First-principles data

(010) monoclinic BaNCSCl surface [#11], film thickness 4.6 Å | PBE0@PBE | electron affinity: 1.5 eV
(11-20) trigonal Al2GaP3 surface [#156], film thickness 3.9 Å | DFT-PBEsol | electron affinity: 3.9 eV
Sn4S3O, sheet | DFT-PBEsol | electron affinity: 3.4 eV
(111) cubic cuprous oxide surface [#224], film thickness 7.5 Å | DFT-HSE06 | electron affinity: 3.9 eV [observed: Cu2O (cuprite, Pn-3m): electron affinity 3.2 eV]